- CsRbS [No. 166]: DFT (PBEsol) static dielectric constant 6.7
- Mg$_4$Cu$_3$In [No. 123]: DFT (PBEsol) calculated band gap 0.00 eV
- TiAlSb [P4/nmm]: PET-OMat-S (machine-learned potential) (remark: without LO-TO splitting) highest zone-center phonon frequency 311 cm⁻¹
- HfAlB$_4$ [No. 191], superlattice with a 2 + 2 repeat: r2SCAN meta-GGA density 7.471 g/cm³, mean distance to the nearest neighbour 1.987 Å, lattice constant a 3.057 Å, lattice constant c 13.66 Å, mean distance from Hf to its 12 nearest neighbours 2.515 Å, mean distance from Al to its 12 nearest neighbours 2.398 Å
- HfTaCS [P-6m2]: PET-MAD-S 1.6 (machine-learned potential) lowest optical phonon at the zone centre (negative if imaginary) 68.38 cm⁻¹
- SrFe$_2$SiP [No. 107], lattice fixed to that of CaFe$_2$SiP: DFT (PBEsol) lowest optical phonon at the zone centre (negative if imaginary) 190.2 cm⁻¹
- Sr$_3$As$_2$P [No. 189]: DFT-LDA formation energy -1.13 eV per atom
- Y$_2$VPO$_8$ [No. 119]: DFT-LDA mean electron effective mass 1.64 electron masses
- Al$_2$B$_5$N$_6$P [No. 160], -1.5% equibiaxial strain in (0001): PET-OMat-S (machine-learned potential) energy relative to the unstrained cell 6.468 meV/atom, mean in-plane stress, positive in tension -8.631 GPa
- Ge$_3$Si$_2$C [No. 156]: SG4 formation energy 0.34 eV per atom
- Au$_5$Ni [No. 123], lattice fixed to that of Pt$_5$Ni: PET-OMat-S (machine-learned potential) (remark: without LO-TO splitting) highest zone-center phonon frequency 266 cm⁻¹
- ordered In$_{0.4}$Al$_{0.6}$P$_{0.8}$As$_{0.2}$ [No. 44]: r2SCAN meta-GGA formation energy -0.58 eV per atom
- BaAuSi [P63/mmc]: BLYP (remark: without LO-TO splitting) highest zone-center phonon frequency 213 cm⁻¹
- LaHg$_3$Al [No. 107], +0.5% equibiaxial strain in (001): r2SCAN meta-GGA (remark: without LO-TO splitting) highest zone-center phonon frequency 294 cm⁻¹
- KAuSe2O8 [P-1]: r2SCAN meta-GGA (remark: doubtful: the cell's symmetry or starting geometry may have kept it from a lower structure) density 4.105 g/cm³, lattice constant a 4.357 Å
- Sr$_3$SSe$_2$ [No. 164], under 0.5 GPa: r2SCAN meta-GGA static dielectric constant 10.3
- HfPSe [No. 71]: optB88-vdW volume 19.2 Å³ per atom
- TiCu2 [P6/mmm]: SevenNet-l3i5 (machine-learned potential) shear modulus (Hill average) 34.98 GPa, Young's modulus (Hill average) 96.66 GPa, elastic constant C11 213.7 GPa, elastic constant C12 135.1 GPa, elastic constant C13 91.65 GPa, elastic constant C33 178.0 GPa
- FrNa$_2$AsTe$_4$ [No. 121]: PET-MAD-S 1.6 (machine-learned potential) shear modulus (Hill average) 4.90 GPa, Young's modulus (Hill average) 13.40 GPa, elastic constant C11 31.76 GPa, elastic constant C12 16.19 GPa, elastic constant C13 11.17 GPa, elastic constant C33 18.92 GPa
- CdNiC2O6 [R-3]: r2SCAN meta-GGA volume 10.1 Å³ per atom
- ordered NaGaS$_{1.5}$Se$_{0.5}$ [No. 160]: r2SCAN+D3(BJ) density 2.960 g/cm³, mean distance to the nearest neighbour 2.485 Å, lattice constant a 3.789 Å, lattice constant c 48.79 Å, mean distance from the Na site to its 4 nearest neighbours 2.804 Å
- Cu$_2$VTe$_4$ [No. 111]: rVV10 density of states within about 0.4 eV of the Fermi level 0.695 states/eV per atom, shear modulus (Hill average) 8.54 GPa, Young's modulus (Hill average) 23.01 GPa, elastic constant C11 47.24 GPa, elastic constant C12 14.77 GPa, elastic constant C13 17.77 GPa
- Pb$_2$SnCl$_6$ [No. 166]: DFT-LDA bulk modulus 24 GPa
- ordered Sr$_{0.5}$Ca$_{0.5}$N$_2$ [No. 5], uniaxial [010] strain of +1%: r2SCAN meta-GGA lowest optical phonon at the zone centre (negative if imaginary) 142.8 cm⁻¹
- CdO [Fm-3m], -0.8% uniaxial strain along [001]: WC density of states within about 0.2 eV of the Fermi level 0.220 states/eV per atom, mean Fermi velocity 2.291 10⁵ m/s
- ZrNbVN$_3$ [No. 164]: DFT (PBEsol) density of states within about 0.4 eV of the Fermi level 0.373 states/eV per atom, shear modulus (Hill average) 165.6 GPa, Young's modulus (Hill average) 420.8 GPa, elastic constant C11 544.4 GPa, elastic constant C12 188.1 GPa, elastic constant C13 164.6 GPa
- SrLa$_2$ZnO$_5$ [No. 140]: r2SCAN meta-GGA hole mass (harmonic mean over directions) 1.068 m_e, highest zone-centre vibration of the computed cell 645.4 cm⁻¹
- Hg6STe5 [C222], on the lattice of Cd6STe5: r2SCANh (remark: doubtful: the k-points may have missed a band edge, or a crossing of bands) calculated band gap 0.17 eV
- NaAl$_2$S$_3$I [No. 8], -2.25% equibiaxial strain in (001): r2SCAN meta-GGA lattice constant a 12.21 Å, lattice constant b 3.669 Å, lattice constant c 8.086 Å, density 2.763 g/cm³, mean distance to the nearest neighbour 2.352 Å, shortest distance from Na to its first shell of neighbours 2.737 Å
- SrTiO$_3$ [No. 148]: HSE06 hybrid DFT calculated smallest direct gap 5.448 eV [expt.: SrTiO3 (cubic perovskite, Pm-3m): smallest direct gap 3.77 eV (single crystal, 300 K, spectroscopic ellipsometry)]
- ordered In$_{0.5}$Ga$_{0.25}$Al$_{0.25}$Sb [No. 38]: DFT (PBEsol) bulk modulus 47 GPa
- PbSn$_2$ZnS$_4$ [No. 8]: r2SCAN-L formation energy -0.62 eV per atom